Computed values

Zn3SSe2 (space group No. 36), ε_biax = -4.5% in the (100) plane by r2SCAN => electron effective mass 0.15 m_e
Sr2HfSnO6 (space group P4/m), at 4 GPa by mBJ => calculated E_g^dir 5.707 eV
ZrCl4 (space group No. 13), ε_biax = -3.6% in the (001) plane by HSE06@PBE => calculated VBM–CBM gap 5.13 eV
V2AlO4 (space group I41/amd), -0.5% biaxial strain in the (001) plane by PBE => volume per atom 10.1 Å³/atom; vs experiment: unstrained V2AlO4 (Fd-3m): volume 9.82 Å³/atom (diffraction)
In4CuAg3 (space group No. 25), ε_biax = +0.75% in the (001) plane by r2SCAN => mean density of states in a window of roughly ±0.2 eV centred on E_F 0.329 states/eV per atom, strain energy E_s 0.639 meV atom⁻¹, average in-plane stress (σ_xx + σ_yy)/2 (tensile > 0) 0.441 GPa
Zr2GeSiO8 (space group No. 12) by LAK => electron effective mass 0.48 m_e
FeTiCaSrO6 (space group No. 216) by PBEsol => net magnetization 0.20 Bohr magnetons per atom
Re2FeCu (space group Pmm2), -2.4% uniaxial strain along [001] by PBE => longest Cu bond length in the first coordination shell 2.704 Å, mean strain normal to the load axis 0.766 %
Co3Pd (space group No. 187) by PBEsol => E_form 0.09 eV per atom
Co2Fe2N (space group No. 123), ε_biax = -0.8% in the (001) plane by LDA => mean density of states in a window of roughly ±0.2 eV centred on E_F 1.111 states/eV per atom, DOS spin polarization near E_F -22.12 %, highest spin moment of any atom 2.073 μ_B
SiGeO4 (space group No. 1), P1 ordered phase, 50% dissimilar pairs by SCAN (remark: doubtful: it includes the strain energy of another functional's geometry) => E_form -2.39 eV per atom
AlTi4N3 (space group No. 194) by SevenNet-l3i5 (machine-learned potential) => E_form -1.53 eV per atom
MgGeO2 (space group No. 8) by rev-vdW-DF2 => volume per atom 12.1 Å³/atom
PdPt2IrSi4 (space group No. 6), -1.5% axial strain in the [001] direction by LDA => calculated VBM–CBM gap 0.00 eV
BiInCoNi2 (space group No. 156) by PBEsol => mass density 9.725 g/cm3, average nearest-neighbor distance 2.467 Å, cell parameter a 4.007 Å, unit-cell edge length c 6.141 Å, mean Co-site bond distance (CN = 12) 2.723 Å
GeSi3O8 (space group C2) by PBEsol => shortest O–neighbor distance in the first coordination shell 1.630 Å, longest O bond length in the first coordination shell 1.761 Å
Ta2LiKS6 (space group No. 65) by r2SCAN => calculated VBM–CBM gap 0.00 eV
AlInSb2 (space group No. 115), +2.4% uniaxial deformation along [001], cell otherwise fixed by PBE0 => calculated E_g^dir 1.731 eV
TiScO3 (space group No. 221), at 4 GPa by SevenNet-l3i5 (machine-learned potential) => volume per atom 11.2 Å³/atom
GaAl2As3 (space group I-4m2) by GW (G₀W₀@PBE) => calculated E_g^dir 2.099 eV
Nb3S5Se, 2D form by PBEsol => mean density of states in a window of roughly ±0.2 eV centred on E_F 0.767 states/eV per atom
ZnCdGa4Se8 (space group C2) by r²SCAN+rVV10 (remark: doubtful: it includes the strain energy of another functional's geometry) => E_form -0.73 eV per atom
Co2FeTe4 (space group No. 12), at 2.5 GPa by PBE => mean density of states in a window of roughly ±0.2 eV centred on E_F 0.642 states/eV per atom, DOS spin polarization near E_F -9.07 %, highest spin moment of any atom 0.955 μ_B
cubic perovskite CoSrO3 (space group No. 221), -3% (001) biaxial strain, out-of-plane dimension fixed by rSCAN => mean density of states in a window of roughly ±0.2 eV centred on E_F 0.567 states/eV per atom, DOS spin polarization near E_F -72.80 %, highest spin moment of any atom 2.068 μ_B, strain energy E_s 26.14 meV atom⁻¹, average in-plane stress (σ_xx + σ_yy)/2 (tensile > 0) -13.90 GPa; vs experiment: CoSrO3 (cubic perovskite, Pm-3m): ordered moment 2.5 μB (single crystal, for Co, high-pressure synthesis)